Simulation summary

PbGe2O6 [P-31m] | HSE06 | calculated smallest direct band-gap energy E_g,dir 1.85 eV | bandgap calculated with spin–orbit coupling (SOC) 1.79 eV
rhombohedral ordered CdTe0.25S0.75 [R3m, no. 160] | HSE06 | calculated smallest direct band-gap energy E_g,dir 0.67 eV | bandgap calculated with spin–orbit coupling (SOC) 0.36 eV
orthorhombic Cu2AlSi2As3Se2 [Imm2, no. 44] | HSE06 | calculated smallest direct band-gap energy E_g,dir 0.70 eV | bandgap calculated with spin–orbit coupling (SOC) 0.66 eV | ρ_calc 4.62 g/cm³ | formation energy with respect to competing phases 60 meV per atom
trigonal CdGe5Te6 [P3m1, no. 156] | r2SCAN+D4 | calculated smallest direct band-gap energy E_g,dir 0.85 eV
orthorhombic Tl2VO4(AsO4) [Amm2, no. 38] | HSE06 | calculated smallest direct band-gap energy E_g,dir 2.94 eV
tetragonal NaSr4SiS4 [P-42m, no. 111] | HSE06 | calculated smallest direct band-gap energy E_g,dir 1.12 eV | bandgap calculated with spin–orbit coupling (SOC) 0.72 eV
CuBe2InTe4 [I-4] | HSE06 | calculated smallest direct band-gap energy E_g,dir 1.80 eV
tetragonal NaLaVO4 [P4/nmm, no. 129] | HSE06 | calculated smallest direct band-gap energy E_g,dir 3.14 eV
orthorhombic CaHf3O7 [Cmcm, no. 63] | HSE06 | calculated smallest direct band-gap energy E_g,dir 5.56 eV | bandgap calculated with spin–orbit coupling (SOC) 5.51 eV | ρ_calc 8.38 g/cm³ | formation energy with respect to competing phases 48 meV per atom
Cd3O2S [Cc], no spin | r2SCAN | calculated smallest direct band-gap energy E_g,dir 0.42 eV
triclinic KBa15Sr7GdAs16 [P1, no. 1] | r2SCANh | calculated smallest direct band-gap energy E_g,dir 1.50 eV | ρ_calc 4.13 g/cm³ | formation energy with respect to competing phases 79 meV per atom
Ba3Cu2Sc2O5Te2 [I4/mmm] | HSE06 | calculated smallest direct band-gap energy E_g,dir 2.31 eV | bandgap calculated with spin–orbit coupling (SOC) 2.08 eV | ρ_calc 6.13 g/cm³ | formation energy with respect to competing phases -5 meV per atom
rhombohedral potassium metaniobate [R3m, no. 160] | HSE06 | calculated smallest direct band-gap energy E_g,dir 4.87 eV | ρ_calc 4.61 g/cm³ [experiment: KNbO3 (rhombic, Amm2): density 4.64 g/cm³]
hexagonal CaIn2P2 [P-6m2, no. 187] | HSE06+D3 | calculated smallest direct band-gap energy E_g,dir 1.34 eV | bandgap calculated with spin–orbit coupling (SOC) 0.81 eV | ρ_calc 4.62 g/cm³ | formation energy with respect to competing phases 69 meV per atom
CsRb2Ag3Sb2 [R-3m] | HSE06 | calculated smallest direct band-gap energy E_g,dir 1.86 eV | bandgap calculated with spin–orbit coupling (SOC) 1.64 eV
cubic Li6VO5Cl [F-43m, no. 216] | HSE06 | calculated smallest direct band-gap energy E_g,dir 5.04 eV
rhombohedral CsSiCl2F3 [R3, no. 146] | HSE06 | calculated smallest direct band-gap energy E_g,dir 7.49 eV
Rb3CrSe4 [Pnma] | HSE06 | calculated smallest direct band-gap energy E_g,dir 0.84 eV
hexagonal lanthanum oxide nitrate [P-62m, no. 189] | HSE06 | calculated smallest direct band-gap energy E_g,dir 3.43 eV | bandgap calculated with spin–orbit coupling (SOC) 3.27 eV
tetragonal PbGeO4 [I4_1/a, no. 88] | HSE06 | calculated smallest direct band-gap energy E_g,dir 1.24 eV | bandgap calculated with spin–orbit coupling (SOC) 1.25 eV
monoclinic In3SbAsP [Cm, no. 8] | HSE06 | calculated smallest direct band-gap energy E_g,dir 0.44 eV | bandgap calculated with spin–orbit coupling (SOC) 0.34 eV
triclinic Li4Mg24Zn8Hf3O40 [P1, no. 1] | HSE06 | calculated smallest direct band-gap energy E_g,dir 5.50 eV | bandgap calculated with spin–orbit coupling (SOC) 5.39 eV
Tl3SbS3 [R3m] | HSE06 | calculated smallest direct band-gap energy E_g,dir 1.11 eV
trigonal Na2PdC2 [P-3m1, no. 164] | HSE06 | calculated smallest direct band-gap energy E_g,dir 1.73 eV | bandgap calculated with spin–orbit coupling (SOC) 1.48 eV [experiment: smallest direct gap 2.09 eV (powder, diffuse reflectance)]
hexagonal indium(II) telluride [P-6m2, no. 187] | HSE06 | calculated smallest direct band-gap energy E_g,dir 1.02 eV | bandgap calculated with spin–orbit coupling (SOC) 0.91 eV [experiment: InTe (I4/mcm): band gap 0.22 eV (polycrystal, optical absorption); InTe (tetragonal TlSe-type, I4/mcm): band gap 0.4 eV (77 K, scanning tunnelling spectroscopy)]
monoclinic ordered Ge0.5Si2.5N4 [Cc, no. 9] | r2SCAN | calculated smallest direct band-gap energy E_g,dir 4.76 eV
orthorhombic CaMg3O4 [Cmmm, no. 65] | HSE06 | calculated smallest direct band-gap energy E_g,dir 5.81 eV
rhombohedral ZnCr(BO3)2 [R-3, no. 148] | HSE06 | calculated smallest direct band-gap energy E_g,dir 2.25 eV
LiGaSiTeS3 [P1] | HSE06 | calculated smallest direct band-gap energy E_g,dir 3.61 eV | bandgap calculated with spin–orbit coupling (SOC) 3.38 eV
orthorhombic IrSnAs [Pmn2_1, no. 31] | HSE06 | calculated smallest direct band-gap energy E_g,dir 0.63 eV
cubic antiperovskite lithium oxide chloride | HSE06 | calculated smallest direct band-gap energy E_g,dir 6.43 eV
triclinic dicesium dimolybdate [P-1, no. 2] | HSE06 | calculated smallest direct band-gap energy E_g,dir 5.61 eV